{"compound": "N4 Nb1 Zr3", "space_group": "Cmmm, No. 65", "method": "PET-OMat-S (machine-learned potential)", "formation energy [eV/atom]": -1.60}
{"compound": "O8 Si1 Zr3", "space_group": "R3̄m, No. 166", "method": "DFT (PBEsol)", "formation energy [eV/atom]": -3.16}
{"compound": "Hf1 O6 Sn1 Sr2", "space_group": "Fm3̄m, No. 225", "method": "MACE-MPA-0 (machine-learned potential)", "formation energy [eV/atom]": -2.95}
{"compound": "C2 Mn6 Pt1 Ru1", "space_group": "P4/mmm, No. 123", "method": "MACE-MPA-0 (machine-learned potential)", "formation energy [eV/atom]": -0.13}
{"compound": "Bi1 In3 O6", "space_group": "R3, No. 146", "method": "DFT (PBEsol)", "formation energy [eV/atom]": -1.51}
{"compound": "SbNbH8", "space_group": "C2/m", "method": "PBE+D3(BJ)", "formation energy [eV/atom]": 0.53}
{"compound": "Co3 Rh1", "space_group": "Cmmm, No. 65", "method": "DFT (PBE)", "formation energy [eV/atom]": 0.06}
{"compound": "Bi1 Ge2 S8 Sb3", "space_group": "C222, No. 21", "method": "DFT (PBE)", "remark": "doubtful: it includes the strain energy of another functional's geometry", "formation energy [eV/atom]": -0.16}
{"compound": "As4 Nb5", "space_group": "I4/m, No. 87", "method": "DFT (PBE)", "formation energy [eV/atom]": -0.63}
{"compound": "Mn1 Sb2 V1", "space_group": "P3̄m1, No. 164", "method": "SevenNet-0 (machine-learned potential)", "formation energy [eV/atom]": -0.01}
{"compound": "A15 Mo₃Al", "space_group": "Pm3̄n, No. 223", "method": "PET-OMAD-S (machine-learned potential)", "formation energy [eV/atom]": -0.24}
{"compound": "B7 Hf6 Ta1", "space_group": "C2/m, No. 12", "method": "PET-OMat-S (machine-learned potential)", "formation energy [eV/atom]": -0.45}
{"compound": "Cd2HgZnS4", "space_group": "P3m1", "method": "DFT (PBE)", "formation energy [eV/atom]": -0.52}
{"compound": "ScInYGaN4", "space_group": "P2/m", "method": "PET-OMat-S (machine-learned potential)", "formation energy [eV/atom]": -0.80}
{"compound": "Fe1 O6 Pb2 Zr1", "space_group": "Fm3̄m, No. 225", "method": "revPBE", "remark": "doubtful: it includes the strain energy of another functional's geometry", "formation energy [eV/atom]": -1.59}
{"compound": "Ge1 Ir2 Pt2 Si3", "space_group": "Pm, No. 6", "method": "WC", "remark": "doubtful: it includes the strain energy of another functional's geometry", "formation energy [eV/atom]": -0.69}
{"compound": "Ba2PbTi3O9", "space_group": "P-3m1", "method": "MACE-MPA-0+D3(BJ) (machine-learned potential)", "formation energy [eV/atom]": -3.05}
{"compound": "cubic Lu₂O₃", "measured": "formation enthalpy = -1877 kJ/mol (powder, 298.15 K, assessed combustion calorimetry)", "method": "PW91", "remark": "doubtful: it includes the strain energy of another functional's geometry", "formation energy [eV/atom]": -3.58}
{"compound": "InGaPAs", "space_group": "C2", "system": "C2 order", "method": "MACE-MPA-0 (machine-learned potential)", "formation energy [eV/atom]": -0.30}
{"compound": "Pt1 S2 Se2 Zr1", "space_group": "P2/m, No. 10", "method": "optB88-vdW", "formation energy [eV/atom]": -0.97}
{"compound": "Ga2 Ge1 O7 Si1", "space_group": "Cm, No. 8", "method": "WC", "remark": "doubtful: it includes the strain energy of another functional's geometry", "formation energy [eV/atom]": -2.01}
{"compound": "Bi1 Hf2 Na1 O6", "space_group": "P4mm, No. 99", "method": "DFT (PBE)", "formation energy [eV/atom]": -2.65}
{"compound": "HgMg3S3Se", "space_group": "P3m1", "method": "DFT (PBEsol)", "formation energy [eV/atom]": -1.05}
{"compound": "BaGaAlTe4", "space_group": "I222", "method": "DFT-LDA", "remark": "doubtful: it includes the strain energy of another functional's geometry", "formation energy [eV/atom]": -0.78}